Computed values

Within PBE, cubic NbZrF₆ (Fm3̄m, no. 225) (biaxially strained by -1.5% in the (001) plane) is found to have an atomic volume of 17.7 Å³/atom. Within GFN1-xTB (tight binding), orthorhombic Si₃GeSn₂ (Imm2, no. 44) ([001] axis strained uniaxially by -1.6%) is found to have an atomic volume of 25.4 Å³/atom. InAl3O6 (Cm) (+1.6% biaxial strain in the (001) plane) was studied in PBEsol, where its atomic volume equals 10.2 Å³/atom. Within PBE, hexagonal CoSe (P6₃mc, no. 186) (P = 3 GPa) is found to have an atomic volume of 17.0 Å³/atom. When CoSe (P63/mmc) at ambient pressure is measured, the volume is 15.12 Å³/atom (diffraction). Within PBE, Na2LiSbO4 (P-6m2) is found to have an atomic volume of 13.6 Å³/atom. Within MACE-MPA-0 (machine-learned potential), spinel Co₃S₄ (biaxially strained by +1% in the (001) plane) is found to have an atomic volume of 14.5 Å³/atom. In the lab, unstrained Co3S4 (Fd-3m) shows a volume of 14.91 Å³/atom (diffraction). trigonal In₂Li (P3̄m1, no. 164) was studied in r2SCAN, where its atomic volume equals 22.7 Å³/atom. Within LDA, trigonal Bi₆Te₅Se (P3m1, no. 156) ([11̄00] axis strained uniaxially by -2%) is found to have an atomic volume of 32.1 Å³/atom. γ′-Co₃Nb was studied in PBEsol, where its atomic volume equals 11.5 Å³/atom. tetragonal W₃Ta₃N₄ (P4mm, no. 99) ([110] axis strained uniaxially by +0.5%) was studied in MACE-MPA-0 (machine-learned potential), where its atomic volume equals 11.7 Å³/atom. Within MACE-MPA-0 (machine-learned potential), monoclinic WTa₂CN₂ (Pm, no. 6) (remark: doubtful: it relaxed to a cell whose proportions differ from the given one's by over 8%) is found to have an atomic volume of 11.2 Å³/atom. InGaN2 (P3m1) was studied in LDA, where its atomic volume equals 13.2 Å³/atom. Within PBE+D3(BJ), trigonal SnVS₃Se (P3m1, no. 156) is found to have an atomic volume of 20.5 Å³/atom. orthorhombic MgBa₃Si₈ (Cmmm, no. 65) was studied in PBEsol, where its atomic volume equals 23.4 Å³/atom. Within PBEsol+D3, hexagonal GaBNP (P6̄m2, no. 187) ([112̄0] axis strained uniaxially by +1.6%) is found to have an atomic volume of 14.8 Å³/atom. Within LDA, zinc-blende SiSn is found to have an atomic volume of 26.8 Å³/atom.